When Ta3Sn (space group Pm-3n) is calculated with PBEsol, the density is 15.07 g/cm³, the mean distance to the nearest neighbour is 2.709 Å, the lattice constant a is 5.263 Å and the mean distance from the Ta site to its 14 nearest neighbours is 3.058 Å. Experiment gives Ta3Sn (Pm-3n) a = 5.278 Å (X-ray diffraction). We ran r2SCAN+D3(BJ) on AlIn2B3N6 (space group P3m1) and found that its density is 4.772 g/cm³, its mean distance to the nearest neighbour is 1.834 Å, its lattice constant a is 2.708 Å, its lattice constant c is 20.45 Å and its mean distance from the In site to its first shell of neighbours is 2.262 Å.